Computed values

Cs2HgCl4 (space group Pnma, no. 62) was studied in r2SCAN, corrected for spin-orbit coupling, where its heat of formation equals -1.7 eV/atom.
Ni3P (space group I-4) was studied in vdW-DF2, where its heat of formation equals -0.2 eV/atom. Experimentally, it has a formation enthalpy of -50.2 kcal/mol (298 K).
As2O5 (space group P212121, no. 19) was studied in SCAN, where its heat of formation equals -1.2 eV/atom. In experiments on it, the formation enthalpy is -221.1 kcal/mol (298 K).
Within LDA, cubic perovskite RbCoF3 is found to have a heat of formation of -2.3 eV/atom.
Within r²SCAN, CrP4 (space group C2/c, no. 15) is found to have a heat of formation of -0.3 eV/atom.
Within revPBE+D3, MAX-phase Ti2GaN is found to have a heat of formation of -1.3 eV/atom.
Within SCAN, NaVSi2O6 (space group C2/c) is found to have a heat of formation of -2.9 eV/atom.
Within revPBE, Ni3Sn-type Sc3In is found to have a heat of formation of -0.3 eV/atom.
CoGa3 (space group P42/mnm, no. 136) was studied in optB86b-vdW, where its heat of formation equals -0.3 eV/atom. Experimentally, it has a formation enthalpy of -118 kJ/mol, or -0.305 eV per atom (give or take 0.023, by high-temperature direct synthesis calorimetry).
Within r2SCAN+rVV10, Sr2Si5N8 (space group Pmn21, no. 31) is found to have a heat of formation of -1.5 eV/atom.
Within RPA, rock-salt AgBr (space group Fm-3m) (on the r2SCAN structure) is found to have a heat of formation of -0.5 eV/atom. When AgBr (Fm-3m) is measured, the formation enthalpy is -100.4 kJ/mol (298.15 K).
B20 ReSi was studied in r2SCAN+D4, where its heat of formation equals -0.3 eV/atom. As measured, it has a formation enthalpy of -52.7 kJ/mol (298 K).
Cd4As2Br3 (space group Pa-3, no. 205) was studied in PBEsol, where its heat of formation equals -0.5 eV/atom.
Within RPA, SrB4O7 (space group Pmn21, no. 31) (on the r2SCAN structure) is found to have a heat of formation of -2.9 eV/atom. Experiment gives it a formation enthalpy of -3332.6 kJ/mol (orthorhombic, 298 K).
C15 LaRu2 (space group Fd-3m, no. 227) was studied in BEEF-vdW, where its heat of formation equals -0.1 eV/atom.
Within HSE06, Pb4FeSb6S14 (space group P21/c) is found to have a heat of formation of -0.4 eV/atom.